optB86b-vdW gives In3NSb2 (P3m1, trigonal) (lattice fixed to that of In3NAs2) a D(E) averaged from about 0.2 eV below to about 0.2 eV above E_F of 0.228 states/eV per atom.

AM05 gives LiCaP (P-62m) a lowest Γ-point phonon frequency excluding acoustic modes (imaginary reported as negative) of 148.1 1/cm.

SevenNet-0 (machine-learned potential) predicts that RuCoNi (Cm, monoclinic) has a lowest Γ-point phonon frequency excluding acoustic modes (imaginary reported as negative) of 85.95 1/cm.

DFT (PBEsol) gives magnesium orthostannate (P-3m1, trigonal) a lowest Γ-point phonon frequency excluding acoustic modes (imaginary reported as negative) of -43.57 1/cm.

DFT (PBEsol) gives GeSi2 (P3m1) an average volume per atom of 20.8 A^3/atom.

DFT (PBEsol) predicts that B1 scandium monosulphide (biaxially strained by +1.5% in the (111) plane) has an average volume per atom of 17.3 A^3/atom. In the lab, unstrained ScS (Fm-3m) shows a volume of 17.23 Å³/atom (diffraction).

PBE+D3(BJ) predicts that MoSTe (P63mc, hexagonal) has a computed bandgap of 0.37 eV.

CHGNet 0.3.0 (machine-learned potential) predicts that ordered Si0.375Ge0.625 (P-43m, cubic) (biaxially strained by -1% in the (001) plane) (remark: without LO-TO splitting) has a top zone-centre optical mode of 254 1/cm.

DFT (PBE) gives GdCuSn (P63mc, hexagonal) (+2% axial strain in the [1-100] direction) a largest local magnetic moment (spin contribution) of 6.806 Bohr magnetons, a strain-induced change in total energy of 2.902 meV/atom and a longitudinal stress in uniaxial tension (+) or compression (−) of 2.158 GPa. Experiment gives unstrained GdCuSn (P63mc) an ordered moment of 6 μB (polycrystal, for Gd, 4 K, neutron powder diffraction).

DFT (PBEsol) predicts that RuNiAl4 (R-3m) has an average volume per atom of 15.7 A^3/atom.

DFT (PBE) gives Ru2PtNi (P2/m) a lowest Γ-point phonon frequency excluding acoustic modes (imaginary reported as negative) of 82.89 1/cm.

DFT (r2SCAN) predicts that HfZrO4 (I41/a) (+3% biaxial strain in the (001) plane) (remark: doubtful) has a hole eff. mass (directional harmonic avg.) of 1.373 m_0.

DFT (PBEsol) predicts that CaCl2-type calcium dibromide (Pnnm, orthorhombic) has a hole eff. mass (directional harmonic avg.) of 0.864 m_0.

DFT (r2SCAN) gives chromous oxide (P42/mmc, tetragonal) (biaxially strained by +1.6% in the (001) plane) (remark: doubtful) an effective mass of electrons of 0.99 m_0.

DFT (PBEsol) gives Hf2GeSiO8 (I-4) (+2% biaxial strain in the (100) plane) a hole eff. mass (directional harmonic avg.) of 1.362 m_0.

DFT (PBEsol) predicts that Y2Sc3N5 (Immm, orthorhombic) has a formation energy from the elements of -1.96 eV atom⁻¹.